First-principles data

Q: What does HSE06 give for the (001) Pd2Au2AgCu2 surface (C2/m) (11.8 Å slab)?
A: The work function φ is 4.66 eV.

Task: estimate the PBEsol result for Hg substituting for In (10-fold site) in BaRh2In9 (P6/mmm) (1 in 18).
Answer: substitutional energy -0.03 eV

Task: estimate the PET-MAD-S 1.6 (machine-learned potential) result for the (11-20) NaHS surface (R3m) (6.6 Å slab).
Answer: surface formation energy 0.31 J/m2

Task: estimate the HSE12 result for the (11-20) KLiTlSb surface (R3m) (7.1 Å slab).
Answer: ionisation energy 3.84 eV

Task: estimate the PBEsol result for ZrTi2N3 (P-62c).
Answer: V/N 11.4 Å3/atom

Task: estimate the rVV10 result for As2Sb2Te2Se (P2_1/m).
Answer: mean separation ⟨d⟩ between tellurium and its 6 closest neighbors 3.193 Å and mean separation ⟨d⟩ between selenium and its 6 closest neighbors 3.147 Å

Q: What does HSE06 give for Ti2WNi (Cmmm) (remark: doubtful: the cells may be in different spin or electronic states, so their differences needn't come from the stated change)?
A: The bulk modulus B_0 is 182 GPa.

Task: estimate the HSE06 result for Cu at the Zn position (Cu_Zn) in alpha-K2ZnBr4 (P2_1/m) (dopant: Cu, 25%).
Answer: a-axis length 7.478 Å, unit-cell edge length b 7.507 Å, cell parameter along the c axis 9.167 Å, ⟨d⟩ from the doped site to its 4 NNs 2.401 Å and per-atom volume change ΔV/V_0 -0.813 %

Task: estimate the r²SCAN result for Ga at the Ge position (Ga_Ge) (site 1 of 3) in ordered Ge1.5Si1.5C2 (Imm2) (1-in-15 replacement).
Answer: substitutional energy -1.12 eV

Q: What does r²SCAN give for CsRbBrI (P4/mmm)?
A: The a-axis length is 5.287 Å and the cell parameter along the c axis is 7.328 Å.

Task: estimate the PBEsol result for the (0001) La8Ir3 surface (R-3) (12.2 Å slab).
Answer: surface formation energy 0.85 J/m2

Q: What does PBEsol give for Zr at the Sc position (Zr_Sc) in Sc2AgSi2 (P4/mbm) (1-in-12 replacement)?
A: The a-axis length is 6.593 Å, the cell parameter along the c axis is 3.975 Å, the ⟨d⟩ from the doped site to its 15 NNs is 3.088 Å and the per-atom volume change ΔV/V_0 is -0.085 %.

Q: What does PET-MAD-S 1.6 (machine-learned potential) give for Sn at the Mg position (Sn_Mg) in MgRhSb (F-43m) (1-in-8 replacement)?
A: The substitutional energy is -0.09 eV.

Task: estimate the SevenNet-0 (machine-learned potential) result for Pd3InSn (C2/m).
Answer: arithmetic mean of the Voigt and Reuss shear moduli 19.24 GPa, VRH-averaged elastic modulus E 54.73 GPa, Hill-averaged Poisson ratio 0.422, polycrystalline longitudinal elastic wave velocity v_l 3.724 km s⁻¹, v_t (polycrystal) 1.364 km s⁻¹ and θ_D^el 176.8 K

Task: estimate the optB86b-vdW result for beta-MoSi2 (P6_222).
Answer: formation energy from the elements -0.45 eV per atom
When MoSi2 (I4/mmm) is measured, the formation enthalpy is -132 kJ/mol (298 K, Knudsen effusion).

Q: What does LDA give for a 2D form of TiNbSe (P4/nmm) (1-layer)?
A: The cleaving energy is 0.38 J/m2.